DFT results

HfSe2 (P-3m1), at 2 GPa | PBE+D3(BJ) | cell volume per atom: 23.1 Å³/atom
tetragonal ordered Ta0.5Nb0.5Te4 (P422) | DFT-PBEsol | bulk elastic modulus: 39 GPa
rhombohedral ordered In0.5Ga0.5N (R3m) | WC | cell volume per atom: 13.7 Å³/atom
hexagonal ordered W0.5Mo0.5Te2 (P-6m2) | optB88-vdW | electron effective mass m*: 0.50 m_0
Sr2TiRuS6 (I4/m) | DFT-PBE | formation energy per atom: -1.20 eV/atom
Heusler LiAg2Sn | DFT-PBE | bulk elastic modulus: 60 GPa
orthorhombic Au1 I1 Te2 (Pmma), +1.5% biaxial strain in the (010) plane | DFT-PBEsol | cell volume per atom: 30.5 Å³/atom [observed: unstrained Au1 I1 Te2 (Pmma): volume = 30.24 Å³/atom (diffraction)]
tetragonal Co2 Fe1 Ni4 Pt1 (P4mm) | MACE-MPA-0 (machine-learned potential) (remark: without LO-TO splitting) | ω_max(Γ): 237 cm⁻¹
rock-salt CdS | revPBE | computed minimum direct band gap: 1.634 eV [observed: CdS (greenockite, P63mc): band gap = 2.4 eV]
tetragonal Pd1 Se1 (P42/m), +1% uniaxial strain along [100] | DFT-PBEsol | cell volume per atom: 19.6 Å³/atom [observed: unstrained Pd1 Se1 (P42/mbc): volume = 19.50 Å³/atom (153 K, diffraction)]
trigonal Ga2 N1 P1 (P3m1), +2.4% uniaxial strain along [0001] | DFT (r2SCAN) | lowest optical phonon frequency at Γ (imaginary shown as negative): 100.1 cm⁻¹
orthorhombic Ge2 Ni1 Ti1 (Pmn21) | SevenNet-l3i5 (machine-learned potential) | cell volume per atom: 14.7 Å³/atom
cubic Ag1 Au1 In1 (F-43m) | DFT-PBEsol | lattice parameter along the a axis: 6.372 Å | mass density: 10.77 g/cm³ | average distance from each atom to its closest neighbor: 2.759 Å
BiPb2NbO6 (P4/mmm) | DFT-PBE | DOS within ~0.2 eV of E_F: 0.193 states/eV per atom
orthorhombic Nb3 O8 W1 (Cmmm) | CHGNet 0.3.0 (machine-learned potential) (remark: doubtful: it relaxed to a cell whose proportions differ from the given one's by over 8%) | Voigt–Reuss–Hill shear modulus: 28.95 GPa | isotropic Young's modulus in the Voigt–Reuss–Hill (VRH) scheme: 82.38 GPa | ν (Hill average): 0.423 | polycrystalline longitudinal elastic wave velocity v_l: 5.754 km/s | transverse elastic wave velocity in the polycrystal: 2.102 km/s | Θ_D (elastic): 306.4 K
orthorhombic Co1 Fe1 Ni1 (Pmm2) | SevenNet-l3i5 (machine-learned potential) | lowest optical phonon frequency at Γ (imaginary shown as negative): 77.74 cm⁻¹
Ge3C (C2/m) | DFT-PBEsol | mass density: 5.779 g/cm³ | average distance from each atom to its closest neighbor: 2.010 Å | lattice parameter along the a axis: 12.60 Å | unit-cell parameter b: 3.003 Å | c-axis length: 7.324 Å | β (conventional cell): 107.6 deg
Se2 Ti1, two-dimensional (2D) nanosheet | r²SCAN+D3(BJ) | E_vac − E_F: 5.43 eV
trigonal Co1 Ni2 Si6 (P-3m1) | DFT-PBE | cell volume per atom: 13.2 Å³/atom
S4 Sn1 V1, two-dimensional (2D) nanosheet, on the lattice of VSnSe4 | DFT-PBEsol | DOS within ~0.2 eV of E_F: 0.484 states/eV per atom
monoclinic Mo4 S3 Se3 Te2 (Pm), -3% biaxial strain in the (001) plane | PET-MAD-S 1.6+D3(BJ) (machine-learned potential) | cell volume per atom: 19.8 Å³/atom
orthorhombic Ge1 Hf1 O8 Zr2 (Amm2) | DFT (r2SCAN) | cell volume per atom: 11.0 Å³/atom
tetragonal O6 Sc1 Sr2 Ta1 (P4/mmm) | DFT (r2SCAN) (remark: doubtful) | directionally averaged hole effective mass (harmonic mean): 1.541 m_0
orthorhombic ordered Sn0.25Ge0.75 (Cmcm) | DFT (r2SCAN) | lowest optical phonon frequency at Γ (imaginary shown as negative): 45.94 cm⁻¹